WC predicts that PbCu2GeS4 (I-4) has an effective mass of electrons of 0.45 m₀.
SevenNet-0+D3(BJ) (machine-learned potential) predicts that cuprite Cu2O (under biaxial strain of +2.4% in the (111) plane) (remark: without LO-TO splitting) has a highest-frequency Γ mode without LO–TO splitting of 633 cm^-1. When unstrained Cu2O (cuprite, Pn-3m) is measured, the highest zone-centre phonon is 605 cm⁻¹ (single crystal, infrared reflectance with Kramers-Kronig transformation).
revPBE predicts that Si4CGe3 (Amm2) has a density of states N(E) averaged over approximately E_F ± 0.2 eV of 0.112 states/eV per atom.
GGA-PBEsol predicts that In5AgS8 (F-43m) (under biaxial strain of +1% in the (001) plane) has a mass density of 4.918 g/cm^3, an average nearest-neighbor distance of 2.512 Å, a minimum distance from S to its nearest neighbors of 2.468 Å, a maximum first-shell S–neighbour separation r_max of 2.695 Å and a strain component in the direction normal to (001) of -1.502 %. Measurements on unstrained In5AgS8 (spinel, Fd-3m) find a density of 4.85 g/cm³ (experimental, not X-ray).
r²SCAN predicts that rock-salt YSe (Fm-3m) (under biaxial strain of -1.2% in the (001) plane) has a cell volume per atom of 23.4 Å3/atom. When unstrained YSe (Fm-3m) is measured, the volume is 23.76 Å³/atom (diffraction).
GGA-PBEsol gives MgSb2 (I4/mmm) a ΔH_f of -0.05 eV/atom.
GGA-PBEsol predicts that Ti2TaNbSi8 (Cm) (+0.5% uniaxial strain along [001]) has a lattice constant a of 7.044 Å, a b-axis lattice constant of 7.153 Å, a lattice parameter c of 7.036 Å, a mass density of 5.753 g/cm^3, an average nearest-neighbor distance of 2.502 Å and a minimum distance from Si to its nearest neighbors of 2.411 Å.
HSE06@PBE predicts that ZnCd3Se4 (Cm) ((010) plane strained biaxially by +2%, remaining dimensions unchanged) has a calculated bandgap of 1.39 eV.